monoclinic InNb2Ta in #13 (2 + 2 superlattice) was studied in r²SCAN+SOC, where its N(E) within ~0.4 eV of E_F equals 0.719 states/eV per atom.
Within SevenNet-l3i5 (machine-learned potential), orthorhombic Rh2SrB2 in #70 is found to have a volume per atom of 15.4 Å³ per atom. In experiments on it, the volume is 15.02 Å³/atom (diffraction).
Within r²SCAN+rVV10, trigonal PbSnTi6 in #147 (3 + 3 superlattice) is found to have a computed E_gap of 0.00 eV.
tetragonal Pt2FeW in #123 was studied in DFT (LDA), where its N(E) within ~0.4 eV of E_F equals 0.722 states/eV per atom, its spin polarization around the Fermi energy equals -28.97 %, its isotropic shear modulus μ (Hill approximation) equals 149.4 GPa, its E_Hill equals 381.8 GPa, its elastic modulus C11 equals 571.4 GPa and its elastic modulus C12 equals 94.82 GPa.
orthorhombic Au10CrTi in #47 (1 + 1 superlattice) was studied in DFT-r2SCAN, where its volume per atom equals 17.3 Å³ per atom.
Within DFT-PBEsol, FePtCo2Pd8 in Pm is found to have a spin polarization around the Fermi energy of -41.53 %.
LaYAg2 in Fm-3m was studied in PET-OMat-S (machine-learned potential), where its volume per atom equals 26.3 Å³ per atom.
tetragonal PrSCl in #129 was studied in DFT-r2SCAN, where its largest local spin magnetic moment μ_spin equals 1.870 Bohr magnetons.
orthorhombic ordered CsAuTe0.5Se0.5 in #38 (1 + 1 superlattice) was studied in PET-OMAD-S (machine-learned potential), where its heat of formation equals -0.65 eV/atom.
Within SCAN, MnFeCo in Cmme (2 + 2 superlattice) is found to have a magnetic moment per atom of 1.97 μB/atom.
Zr4Mn in I4/m was studied in MACE-MPA-0 (machine-learned potential), where its bulk elastic modulus equals 94 GPa.
Within vdW-DF-cx, rhombohedral PtGaNb3Ta3 in #148 (2 + 2 superlattice) is found to have a N(E) within ~0.4 eV of E_F of 1.116 states/eV per atom.
Within MACE-MPA-0 (machine-learned potential), hexagonal yttrium indate in #194 is found to have a volume per atom of 14.6 Å³ per atom. When YInO3 (P63cm) is measured, the volume is 13.86 Å³/atom (diffraction).
Within DFT-PBEsol, hexagonal ZnEuGe in #194 is found to have a volume per atom of 21.4 Å³ per atom.
hexagonal GaAlNp in #191 (2 + 2 superlattice) was studied in DFT-PBEsol, where its ρ equals 10.27 g/cc, its nearest-neighbor distance averaged over all atoms equals 2.729 Å, its lattice constant a equals 4.739 Å, its unit cell dimension c equals 11.10 Å, its average distance from Ga to its 11 nearest neighbors equals 2.906 Å and its average distance from Al to its 11 nearest neighbors equals 2.942 Å.
Within DFT-PBEsol, ScHfRuCo in P4mm is found to have a volume per atom of 15.5 Å³ per atom.
Within SCAN+rVV10, monoclinic ordered CoSi0.5Ge0.5 in #6 (4 + 4 superlattice) is found to have a N(E) within ~0.4 eV of E_F of 0.522 states/eV per atom.
Within PET-MAD-S 1.6 (machine-learned potential), tetragonal SnPt2SrSi in #129 is found to have a bulk elastic modulus of 106 GPa.
Within PET-MAD-S 1.6 (machine-learned potential), tetragonal BiScBa2N6 in #123 (2 + 2 superlattice) is found to have a volume per atom of 16.1 Å³ per atom.
Nb4FeCu in P4/nbm (1 + 1 superlattice) was studied in DFT-r2SCAN, where its heat of formation equals 0.08 eV/atom.
Within PBEsol+DMFT, tetragonal Au3RhTiHf in #99 (1 + 1 superlattice) is found to have a largest persistent d-electron local moment in the paramagnet of 0.332 Bohr magnetons, a max. d-shell μ_inst of 1.633 Bohr magnetons and a QP mass enhancement of 1.205.
Within mBEEF, monoclinic Co8RhIr in #10 (1 + 1 superlattice) (remark: doubtful: it includes the strain energy of another functional's geometry) is found to have a heat of formation of -0.04 eV/atom.
Within DFT-HSE06, PdRhAl4 in P4/mmm (1 + 1 superlattice) is found to have a computed E_gap of 0.00 eV.
monoclinic ordered Ti3Te0.5S0.5 in #12 (2 + 2 superlattice) was studied in PET-OMAD-S (machine-learned potential), where its bulk elastic modulus equals 126 GPa.